PET-OMat-S (machine-learned potential) predicts that NaCl-type terbium(III) nitride has a bulk modulus of 159 GPa. Experimentally, TbN (Fm-3m) has a bulk modulus of 176 GPa (high-pressure X-ray powder diffraction to 43 GPa).

SevenNet-0 (machine-learned potential) gives Fe2CoPt3Ni2 (Cmmm) a bulk modulus of 161 GPa.

SevenNet-l3i5 (machine-learned potential) predicts that Cu2FeTiSe4 (I-42m, No. 121) has a bulk modulus of 49 GPa.

r²SCAN+rVV10 predicts that WMoTe4 (P-6m2, No. 187) has a bulk modulus of 40 GPa.

DFT (LDA) predicts that B2 RuV (Pm-3m, No. 221) has a bulk modulus of 288 GPa.

PET-OMat-S (machine-learned potential) predicts that Sn3Ge4Si3 (R3m, No. 160) has a bulk modulus of 54 GPa.

DFT (r2SCAN) gives TaSi (Fm-3m, No. 225) a bulk modulus of 169 GPa.

SevenNet-0 (machine-learned potential) predicts that AgCuSn2 (P-3m1, No. 164) has a bulk modulus of 74 GPa.

PET-OMAD-S (machine-learned potential) predicts that HfTa2Nb2C5 (P1, No. 1) (P1 order) has a bulk modulus of 278 GPa.

MACE-MPA-0+D3(BJ) (machine-learned potential) gives InAlO3 (R32) a bulk modulus of 194 GPa.

DFT (PBEsol) gives Pb3GeSe4 (Pm-3m, No. 221) a bulk modulus of 58 GPa.

PET-OMat-S (machine-learned potential) predicts that Fe3SnSi (R3m, No. 160) has a bulk modulus of 115 GPa.

DFT (r2SCAN) predicts that ThMoB4 (Cmmm, No. 65) has a bulk modulus of 225 GPa.

SevenNet-0 (machine-learned potential) gives Ru2CoAgAl4 (R-3m, No. 166) a bulk modulus of 165 GPa.

PET-MAD-S 1.6 (machine-learned potential) predicts that rock-salt germanium(II) telluride has a bulk modulus of 49 GPa. Experimentally, GeTe (rhombohedral, R3m) has a bulk modulus of 38.7 GPa (ceramic, 300 K, derived from ultrasonic sound velocities).

PET-MAD-S 1.6+D3(BJ) (machine-learned potential) gives Al8Se7S (P3m1) a bulk modulus of 37 GPa.

PET-MAD-S 1.6 (machine-learned potential) gives ScInAl2N4 (P3m1, No. 156) a bulk modulus of 172 GPa.

DFT (PBEsol) predicts that rock-salt germanium(II) sulfide (Fm-3m, No. 225) has a bulk modulus of 72 GPa. Experiment gives GeS (alpha-SnS type, Pnma) a bulk modulus of 40.7 GPa.

MACE-MPA-0 (machine-learned potential) predicts that GaAlNAs (Pmc21) (remark: doubtful: it relaxed to a cell whose proportions differ from the given one's by over 8%) has a bulk modulus of 88 GPa.

DFT (PBEsol) gives BaPd2PGe (P4mm, No. 99) a bulk modulus of 88 GPa.

DFT (PBEsol) gives Fe6CoPt (P4/mmm) a bulk modulus of 216 GPa.

DFT (PBEsol) predicts that h-tungstia (P6/mmm, No. 191) has a bulk modulus of 186 GPa. As measured, WO3 (P21/c) has a bulk modulus of 27 GPa.

PET-MAD-S 1.6 (machine-learned potential) predicts that Sc3SnC (Pm-3m) has a bulk modulus of 95 GPa.

DFT (LDA) gives omega-phase hafnium metal a bulk modulus of 124 GPa. In the lab, Hf (hcp (alpha), P63/mmc) shows a bulk modulus of 116.7 GPa (300 K, high-pressure XRD).